Calculated properties

1. GaB3N2P2 [Imm2]: PBE+D3(BJ) atomic volume 14 Å³ per atom
2. tetragonal B2NAs [P-4m2, #115], -1% isotropic strain within the (110) plane: GFN1-xTB (tight binding) (remark: without LO-TO splitting) maximum zone-center phonon frequency (no LO-TO splitting) 869 cm^-1
3. trigonal HfSn3S7Se [P3m1, #156]: PBE+D3(BJ) electron band mass 0.53 m0
4. trigonal Al2AsP [P3m1, #156], ordering with P3m1 symmetry, 33% of pairs unlike: LDA ΔEf -0.5 eV/atom
5. rhombohedral Na-Au-Bi compound NaAu4Bi2 [R-3m, #166]: PBE+SOC calculated band-gap energy 0.0 eV
6. orthorhombic Pt-Zn-Al-Sn compound Pt3Zn3AlSn [Amm2, #38]: PBE first-shell Pt bond distance (max.) 3.074 Å
7. cubic Pa-Ir compound PaIr3 [Pm-3m, #221], -2.4% isotropic strain within the (001) plane: PBEsol atomic volume 16 Å³ per atom [measured: unstrained PaIr3 (Pm-3m): volume = 16.57 Å³/atom (diffraction)]
8. In5P2Sb3 [Imm2], -1% uniaxial strain along [010]: LDA energy relative to the unstrained structure 0.685 meV atom⁻¹, σ (uniaxial, tension positive) -0.734 GPa
9. WSeTe, sheet, +2% uniaxial strain in its plane, at right angles to a shortest lattice vector: MACE-MPA-0 (machine-learned potential) energy relative to the unstrained structure 4.282 meV atom⁻¹, σ2D (uniaxial, tensile positive) 2.000 N/m
10. cubic titanium dioxide [Fd-3m, #227], +3% isotropic strain within the (001) plane: PBE (remark: without LO-TO splitting) maximum zone-center phonon frequency (no LO-TO splitting) 949 cm^-1 [measured: unstrained TiO2 (rutile, P42/mnm): highest zone-centre phonon = 826 cm⁻¹ (B2g, highest Raman-active mode)]
11. TaNbN2 [P-6m2], +2% biaxial strain in the (11-20) plane: PBE atomic volume 11 Å³ per atom
12. orthorhombic Pb4SSeTe2 [Pmm2, #25], +1.6% biaxial (001) strain at constant perpendicular cell length: PBEsol (remark: doubtful: the result may have an error that comes from the set-up or the analysis) electron band mass 0.12 m0
13. monoclinic silver dithionate [P21/m, #11]: MACE-MPA-0+D3(BJ) (machine-learned potential) (remark: without LO-TO splitting) maximum zone-center phonon frequency (no LO-TO splitting) 1082 cm^-1
14. orthorhombic zirconium titanium niobium nitride (Zr2Ti2NbN5) [Immm, #71], +1.5% isotropic strain within the (100) plane: vdW-DF-cx (remark: doubtful) energy relative to the unstrained structure 7.718 meV atom⁻¹
15. VSeTe, 2D form, uniaxial Δa/a0 = +1%, with a the shortest lattice vector: r2SCAN+rVV10 electron affinity (EA) 5.1 eV
16. trigonal yttrium aluminum nitride (YAl7N8) [P3m1, #156]: PBEsol hole effective mass (harmonic mean over directions) 1.041 m0
17. ZrMoS4 [P-6m2], -1.6% uniaxial strain along [0001]: PBE+D3(BJ) (remark: doubtful) density of electronic states g(E) within roughly 0.2 eV on either side of the Fermi level 0.183 states/eV per atom
18. Ti2NbVN4 [C2/m]: GFN1-xTB (tight binding) (remark: without LO-TO splitting) maximum zone-center phonon frequency (no LO-TO splitting) 559 cm^-1
19. tetragonal tantalum arsenide [I41md, #109], -0.5% isotropic strain within the (001) plane: PBE atomic volume 18 Å³ per atom
20. orthorhombic PbSnSSe [Amm2, #38], uniaxial [100] strain of +1.6%, laterally clamped: rev-vdW-DF2 (remark: doubtful) electron band mass 0.14 m0
21. rhombohedral In-Sn compound In5Sn [R32, #155]: MACE-MPA-0 (machine-learned potential) (remark: without LO-TO splitting) maximum zone-center phonon frequency (no LO-TO splitting) 94 cm^-1
22. beta-diantimony tetroxide [C2/c, #15]: HSE06@PBE calculated lowest direct bandgap 3.348 eV [measured: SbO2 (Pna21): band gap = 3.26 eV (powder, UV-vis absorption at room temperature)]
23. orthorhombic disilicon dinitride oxide [Cmc21, #36], +1% uniaxial strain parallel to [001]: PBEsol+D3(BJ) atomic volume 12 Å³ per atom [measured: unstrained Si2N2O (Cmc21): volume = 11.82 Å³/atom (diffraction)]
24. matlockite-type BaFI [P4/nmm, #129]: PBE (remark: without LO-TO splitting) maximum zone-center phonon frequency (no LO-TO splitting) 239 cm^-1